With r2SCAN+D3(BJ), we obtain for Sb2Se2Te (space group C2/m, monoclinic) a formation energy per atom of -0.24 eV/atom.
With WC, we obtain for CdHgMgTe3 (space group C222_1, orthorhombic) (remark: doubtful: it includes the strain energy of another functional's geometry) a formation energy per atom of -0.43 eV/atom.
With mBEEF, we obtain for Pt3Ta (space group Pm-3m, cubic) a formation energy per atom of -0.61 eV/atom.
Calculations on LuNbS4 (space group C2/c, monoclinic) with WC (remark: doubtful: it includes the strain energy of another functional's geometry) yield a formation energy per atom of -1.48 eV/atom.
With HSE06, we obtain for AlCo2Cu2Ir (space group Imm2, orthorhombic) (remark: doubtful: it includes the strain energy of another functional's geometry) a formation energy per atom of -0.13 eV/atom.
With r2SCAN+rVV10, we obtain for AlLaNi (space group C2/m, monoclinic) (remark: doubtful: it includes the strain energy of another functional's geometry) a formation energy per atom of -0.52 eV/atom.
With r²SCAN, we obtain for ZrTe2 (space group P63/mmc) (remark: doubtful: it includes the strain energy of another functional's geometry) a formation energy per atom of -0.95 eV/atom. In experiments on ZrTe2 (P-3m1), the formation enthalpy is -294.1 kJ/mol (powder, 298.15 K, fluorine combustion calorimetry).
With HSE06, we obtain for As4Ca3Zn2 (space group C2/m, monoclinic) a formation energy per atom of -0.95 eV/atom.